Computed values

When WTaSe3Te (P3m1) is calculated with rev-vdW-DF2, the a is 3.434 angstrom and the length of lattice vector c is 13.19 angstrom.
When Mn3VIn2B4 (Cm) is calculated with DFT (LDA) (remark: doubtful: it includes the strain energy of another functional's geometry), the ΔEf is -0.28 eV atom⁻¹.
When a (11-20) thin film of HgIn (~7 Å thick, outermost Hg replaced by Tl) is calculated with DFT (LDA), the theoretical energy band gap is 0.00 eV.
When La2Pd2Cd (P4/mbm) is calculated with optB86b-vdW, the N(E) within ~0.4 eV of EF is 0.647 states/eV per atom.
When Ge replacing Si (next to 4 Al, 2 In and 3 Mg) in MgInAl2Si2 (Pmn21) (substitution level 1/8) is calculated with DFT (LDA), the energy of substitution is -0.17 eV.
We ran HSE06@PBE on RbH2ZnOI3 (Cc) and found that its theoretical energy band gap is 3.89 eV.
We ran DFT-PBEsol on a neutral Sn vacancy in C15b MgCu4Sn (24-atom host supercell, chemical potentials taken from the elemental phases) and found that its defect formation energy is 2.26 eV.
Experiment gives bulk SiC (β (cubic, 3C), F-43m) a band gap of 2.3 eV. When the (110) face of 3C-SiC (F-43m) (6.2 Å layer with hydrogen surface passivation) is calculated with HSE06@PBE, the theoretical energy band gap is 3.46 eV.
When Sr replacing Ba in BaTiO3 (Pm) (substitution level 1/6) is calculated with DFT-PBEsol, the a is 4.006 angstrom, the cell parameter along the b axis is 3.952 angstrom, the length of lattice vector c is 4.001 angstrom, the average distance from the dopant site to its 12 nearest neighbors is 2.793 angstrom and the change in average atomic volume is -1.408 %.
As measured, Y2O3 (Ia-3) has a volume of 14.91 Å³/atom (diffraction). When A-type Y2O3 is calculated with DFT-PBEsol, the cell volume per atom is 13.3 Å3/atom.
When VGe2Sb (R3m) is calculated with DFT-PBEsol, the cell volume per atom is 19.1 Å3/atom.
In experiments on bulk HfO2 (phase not stated), the band gap is 5.55 eV. We ran DFT-HSE06 on the (001) face of rutile HfO2 (4.8 Å thin film) and found that its theoretical energy band gap is 3.87 eV.
When the (010) face of Ni3In2Bi2 (C2/m) (10.4 Å thin film) is calculated with PET-OMat-S (machine-learned potential), the surface energy γ is 0.82 J/m^2.
We ran DFT-PBEsol on Fe replacing Cr in WCr2P3 (P-6m2) (substitution level 1/8) and found that its a is 3.123 angstrom, its length of lattice vector c is 9.031 angstrom, its average distance from the dopant site to its 6 nearest neighbors is 2.291 angstrom and its change in average atomic volume is -0.015 %.
We ran DFT-PBE on the (110) face of zinc-blende CdS (F-43m) (16.7 Å thin film) and found that its surface energy γ is 0.35 J/m^2.
We ran DFT-PBE on a (11-20) thin film of InAl2N3 (≈10-Å-thick layer with the outermost In substituted by Y, indices in the ordered crystal's lattice basis) and found that its E_vac − E_CBM is 2.55 eV.
We ran SCAN on Ga replacing Si (site 2 of 3) in PbSiC2 (P3m1) (substitution level 1/9) (remark: doubtful) and found that its total magnetic moment per cell is 0.250 μB and its largest local magnetic moment (spin contribution) is 0.036 μB.
When a neutral S-on-Mo antisite defect in WMoS3Se (P3m1) (24 atoms per supercell) is calculated with PBE+D3(BJ) (remark: doubtful), the total magnetic moment per cell is 0.129 μB and the largest local magnetic moment (spin contribution) is 0.019 μB.
We ran PET-OMAD-S (machine-learned potential) on Ru3AlSi2 (P-3m1) and found that its bulk elastic modulus is 233 GPa.
When In replacing Mo in MoC (P63/mmc) (substitution level 1/18) is calculated with DFT-PBE, the N(E) within ~0.4 eV of EF is 0.379 states/eV per atom.
We ran rVV10 on Ta replacing W (site 1 of 3) in W3MoSe7Te (Cm) (substitution level 1/6) and found that its energy of substitution is -0.60 eV.
We ran DFT-PBE on the (10-10) face of ZrTiN2 (R-3m) (5.4 Å thin film) and found that its N(E) within ~0.2 eV of EF is 0.558 states/eV per atom.
In experiments on NaSbSe2 (Fm-3m), the band gap is 1.3 eV (298 K, approximate). When NaSbSe2 (C2/m) is calculated with PBE0@PBE, the theoretical energy band gap is 1.85 eV.
When the (11-20) face of Bi3Se2S (P-3m1) (4.5 Å thin film) is calculated with MACE-MPA-0 (machine-learned potential), the surface energy γ is 0.19 J/m^2.